Computed values

CuI$_4$Y (P4/nbm, No. 125) | r²SCAN+D4 | average volume per atom 34.2 A^3/atom
Pt$_2$Re (Immm, No. 71) | r2SCAN | average volume per atom 14.8 A^3/atom
Ba8ScHf3Ta4O24 (P4/mmm) | r2SCAN | average volume per atom 14.1 A^3/atom
lithium nitrate (P4$_3$32, No. 212) | r²SCAN+rVV10 | average volume per atom 16.3 A^3/atom
Zn2Al (P4/nmm) | r2SCAN | average volume per atom 14.9 A^3/atom
AlF$_3$O$_3$RbTa (I2$_1$2$_1$2$_1$, No. 24) | r2SCAN | average volume per atom 14.5 A^3/atom
Sc4Ir3Hg2 (I4/mmm) | r2SCAN | average volume per atom 18.3 A^3/atom
AsCeGeO$_6$ (P312, No. 149) | r2SCAN | average volume per atom 12.1 A^3/atom
HfLi$_2$O$_6$W (R3, No. 146) | r²SCAN+U | average volume per atom 10.6 A^3/atom
MnV2Se3 (P63/mmc) | r2SCAN | average volume per atom 19.1 A^3/atom
Mn2Fe2BAs2 (I4/m) | r2SCAN | average volume per atom 12.6 A^3/atom
NaLiSc2Te4 (Cccm) | r²SCAN+rVV10 | average volume per atom 26.9 A^3/atom
Ba3SrAg8Si4S16 (P222) | r²SCAN+rVV10 | average volume per atom 22.4 A^3/atom
IrRu$_3$Si$_4$ (R3, No. 146) | r2SCAN | average volume per atom 13.2 A^3/atom
LiNbO3-type magnesium titanate | r²SCAN+U | average volume per atom 10.2 A^3/atom; vs experimental value: MgTiO3 (R-3): volume = 10.26 Å³/atom (diffraction)
AuPt$_2$Se$_6$ (C2/m, No. 12) | r2SCAN | average volume per atom 21.8 A^3/atom
Ir$_3$O$_6$Sr (C2/m, No. 12) | r2SCAN | average volume per atom 14.2 A^3/atom
Nb2W2O11 (C2/m) | r²SCAN+rVV10 | average volume per atom 13.0 A^3/atom
Be$_2$CaCdF$_8$ (I$\bar{4}$m2, No. 119) | r2SCAN | average volume per atom 11.9 A^3/atom
Ca8MgCd3As4Te6 (Pm) | r²SCAN+rVV10 | average volume per atom 28.1 A^3/atom
C$_6$Hg$_2$Ta$_7$ (P$\bar{3}$m1, No. 164) | r2SCAN | average volume per atom 13.0 A^3/atom
HfO$_6$Pb$_2$ (P2/c, No. 13) | r2SCAN | average volume per atom 13.2 A^3/atom
AlF$_6$La (R$\bar{3}$m, No. 166) | r2SCAN | average volume per atom 11.5 A^3/atom
Cu$_6$P$_{12}$SSi$_6$Sn$_4$ (I$\bar{4}$3m, No. 217) | r²SCAN+rVV10 | average volume per atom 18.5 A^3/atom
Ga$_{15}$In$_{16}$P$_{31}$Si$_2$ (Pm, No. 6) | r²SCANh | average volume per atom 22.8 A^3/atom
Ag3Po (Pmmn) | r2SCAN | average volume per atom 21.6 A^3/atom
Ca$_{10}$O$_{25}$V$_6$ (P$\bar{6}$, No. 174) | r²SCAN+rVV10 | average volume per atom 14.1 A^3/atom
C$_4$MoTi$_3$ (P6$_3$/mmc, No. 194) | r2SCAN | average volume per atom 10.1 A^3/atom
NaLaSiO4 (Pnma) | r2SCAN | average volume per atom 14.5 A^3/atom
Tl4Pb8Bi4HTe16 (I4mm), no spin | r2SCAN | average volume per atom 33.7 A^3/atom
HN$_5$Zr$_4$ (Cm, No. 8) | PBEsol | average volume per atom 11.7 A^3/atom
CScTi (Pmmn, No. 59) | r2SCAN | average volume per atom 15.2 A^3/atom